| Compound | Space group | Case | Functional | Remark | Result | measured |
|---|---|---|---|---|---|---|
| MgGa<sub>2</sub>GeN<sub>4</sub> | #121 | N vacancy | r2SCAN with HSE06 band edges | - | zero-phonon line for hole capture in charge state 0 2.81 eV; Franck-Condon shift d<sub>FC</sub> for capture of a hole by a center of charge 0 0.67 eV; avg. phonon energy (h⁺ capture at q = 0) 53 meV; lower bound on the Huang–Rhys factor S for hole capture in charge state 0 12.8; ΔE<sub>b</sub> (classical, nonradiative hole capture, q = 0) 1.71 eV; luminescence peak if a centre of charge 0 captures a hole radiatively 2.14 eV | - |
| Zr<sub>2</sub>CO(10-11) surface | #160 | Zr termination above O | DFT (r2SCAN) | - | work function φ 3.4 eV | - |
| Ni<sub>7</sub>PtSi<sub>8</sub> | #2 | neutral Ni vacancy, Ni-rich chemical potentials, position 2i, (x, y, z) = (0.22, 0.91, 0.13) | DFT (r2SCAN) | - | ΔE<sub>f</sub> without atomic relaxation 2.12 eV; change in total magnetization 0.0 Bohr magnetons | - |
| BaAu2SnS4 | C2221 | K on Ba's site, in the growth that favours it most | r2SCAN+rVV10 with HSE06 band edges | - | formation energy (E<sub>F</sub> = E<sub>g</sub>/2) -0.18 eV | - |
| GdSi(210) surface | #62 | Si termination above Gd | DFT (r2SCAN) | - | surface energy 1.1 J m⁻² | - |
| V5SiC2 | I4/mcm | dilute Co solute | DFT (r2SCAN) | it replaces Si | enthalpy of solution at saturation 1.04 eV; change in volume on solute incorporation -1.3 Å³ per solute atom | - |
| L21 Ru<sub>2</sub>NbAl(111) surface | - | Ru termination above Nb | DFT (r2SCAN) | - | work function φ 4.4 eV | - |
| KScO<sub>2</sub> | #166 | interstitial Sc | r2SCAN with HSE06 band edges | further charges may be stable | (3+/+) level relative to the valence band maximum 3.89 eV; (3+/+) level's depth below the conduction band minimum 1.47 eV | - |
| Sr<sub>4</sub>Ti<sub>3</sub>IrO<sub>12</sub>(001) surface | #83 | Sr<sub>2</sub>O<sub>2</sub> termination above TiIrO<sub>4</sub>, from the bulk band edges | hybrid DFT (HSE06) | - | ionization energy 3.5 eV | - |
| RbNpBr<sub>6</sub> | #12 | - | r2SCAN+rVV10 | - | d<sub>NN</sub>(Np–Br) 2.67 Å; d<sub>NN</sub>(Rb–Br) 3.72 Å | - |
| Ge2SiO6 | C2/c | (100) surface, ending in half a plane of Ge2O2 over 2 O | DFT (r2SCAN) | - | theoretical surface band gap 4.22 eV | - |
| Ta<sub>6</sub>C<sub>3</sub>N(0001) surface | #146 | a half-occupied layer of C termination above 3 Ta, C and C | DFT (r2SCAN) | - | work function φ 5.0 eV | - |
| Y<sub>6</sub>Mg<sub>5</sub>Bi(001) surface | #71 | Y<sub>2</sub>MgBi termination above Y<sub>2</sub>Mg | DFT (r2SCAN) | - | work function φ 3.6 eV | - |
| 3C-SiC | - | migration of the Cl interstitial, q=-1 | RPA+ on HSE06's orbitals | At the lowest form or the saddle a carrier is only weakly bound, and spreads over much of the supercell; The program warned of gap_may_close; this method missed its lab check | migration energy for three-dimensional diffusion 1.50 eV | - |
| KSbF6 | Ia-3 | F vacancy | r2SCAN with HSE06 band edges | By its imaginary polar vibration the perfect crystal would distort at 0 K, and these numbers are for the undistorted form | no. of unpaired e⁻ (charge +1) 0.00; no. of unpaired e⁻ (charge 0) 1; no. of unpaired e⁻ (charge -1) 0.00 | - |
| zinc-blende GaP | - | migration of the Hf interstitial, q=0, unpaired electrons: 2 | hybrid DFT (HSE06) | - | migration barrier in all three dimensions 1.21 eV | - |
| SrFe<sub>3</sub>(PO<sub>4</sub>)<sub>3</sub>(110) surface | #74 | a half-occupied layer of Fe termination above O | r2SCAN+U | - | sphere-integrated magnetisation of the outermost iron atoms 3.26 Bohr magnetons | - |
| Ag<sub>2</sub>TeS<sub>3</sub> | #9 | Te vacancy | r2SCAN with HSE06 band edges | further charges may be stable | no. of unpaired e⁻ (charge +2) 0.00; no. of unpaired e⁻ (charge +1) 1; no. of unpaired e⁻ (charge 0) 0.00; no. of unpaired e⁻ (charge -2) 0.00; no. of unpaired e⁻ (charge -3) 1; no. of unpaired e⁻ (charge -4) 0.00 | - |
| α-quartz SiO<sub>2</sub> | #154 | C–As defect pair (C<sub>Si</sub>–As<sub>Si</sub>) | hybrid DFT (HSE06) | the host may rearrange around As_Si–C_Si(-1) | metastable (0/-) level relative to the valence band maximum 3.51 eV; metastable (0/-) level's depth below the conduction band minimum 4.27 eV | - |
| tetragonal SnO | - | Cl dopant on an O site | hybrid DFT (HSE06) | further charges may be stable | (+/0) level relative to the valence band maximum 0.30 eV; (+/0) level's depth below the conduction band minimum 0.01 eV | - |
| SrSiN<sub>2</sub> | #14 | - | DFT (r2SCAN) | - | average volume per atom 14 Å3/atom | volume = 13.71 Å³/atom (150 K, diffraction) |
| Cs<sub>3</sub>CoCl<sub>5</sub>(101) surface | #140 | a half-occupied layer of Cl termination above Cl and Cs, from the bulk band edges | r2SCAN+U+rVV10 | - | conduction band minimum below the vacuum level 3.2 eV | - |
| BaTi<sub>2</sub>F<sub>10</sub> | #15 | Ta dopant on a Ti site | r2SCAN with HSE06 band edges | further charges may be stable; Its formation energy is below zero at every Fermi level, so either the crystal takes up this defect in bulk, or a competing phase that would limit it isn't listed | zero-phonon line for hole capture in charge state 0 4.60 eV; Franck-Condon shift d<sub>FC</sub> for capture of a hole by a center of charge 0 1.35 eV; avg. phonon energy (h⁺ capture at q = 0) 62 meV; lower bound on the Huang–Rhys factor S for hole capture in charge state 0 21.8; ΔE<sub>b</sub> (classical, nonradiative hole capture, q = 0) 1.97 eV; luminescence peak if a centre of charge 0 captures a hole radiatively 3.26 eV | - |
| Sc<sub>4</sub>GeS<sub>2</sub>(001) surface | #63 | Sc termination above S, Sc and ScGe | DFT (r2SCAN) | - | work function φ 3.2 eV | - |
| YWN<sub>3</sub> | #11 | N vacancy, Wyckoff position 2e at (0.56, 0.25, 0.66) | DD-RSH-CAM | further charges may be stable | (3+/2+) level relative to the valence band maximum 1.77 eV; (3+/2+) level's depth below the conduction band minimum 0.99 eV; (2+/+) level relative to the valence band maximum 1.78 eV; (2+/+) level's depth below the conduction band minimum 0.98 eV | - |
| Cd<sub>x</sub>Zn<sub>1−x</sub>Se (x = 0.257) | #216 | random alloy | hybrid DFT (HSE06) | - | theoretical band gap 2.1 eV | - |
| orthorhombic KMnO₄(1 0 0) surface | Pnma, no. 62 | KO termination above O | DFT (r2SCAN) | - | energy of occupied surface states above the valence band maximum 0.14 eV; direction-averaged surface stress (tensile positive) 0.1 N/m | - |
| AuTeBr | #14 | - | r2SCAN+rVV10 | - | E<sub>vac</sub> − E<sub>CBM</sub> (monolayer) 4.95 eV; layer thickness between outermost atomic planes 4.19 Å; interlayer d-spacing of the bulk 6.36 Å; minimum interlayer atom–atom distance 3.39 Å | - |
| LaPt<sub>2</sub>B<sub>2</sub>C(112) surface | #139 | B termination above LaPt<sub>2</sub>C | DFT (r2SCAN) | - | vertical relaxation of surface boron (negative towards the centre of the slab) -0.21 Å | - |
| Hf7ZrO16 | P-1 | (100) surface, ending in 2 O over 2 O and Hf2O2, from the bulk band edges | DFT (r2SCAN) | - | ionization energy 6.3 eV | - |
| LuY<sub>3</sub>O<sub>6</sub> | #5 | Ni dopant on a Lu site, site at 0 0 0, multiplicity 2, Wyckoff letter a | r2SCAN with HSE06 band edges | further charges may be stable | ZPL energy for electron capture by the 0 charge state 3.74 eV; relaxation energy for electron capture in charge state 0 0.83 eV; mean phonon energy ħω for electron capture at q = 0 63 meV; lower limit of the Huang-Rhys parameter for electron capture at q = 0 13.2; classical nonradiative multiphonon (NMP) barrier for electron capture in charge state 0 2.57 eV; free-to-bound emission peak (radiative electron capture, initial q = 0) 2.92 eV | - |
| TaNi2TeSe | Pnma | - | r2SCAN+rVV10 | - | d<sub>NN</sub>(Ni–Se) 2.35 Å; d<sub>NN</sub>(Ni–Te) 2.53 Å; d<sub>NN</sub>(Ta–Se) 2.65 Å | - |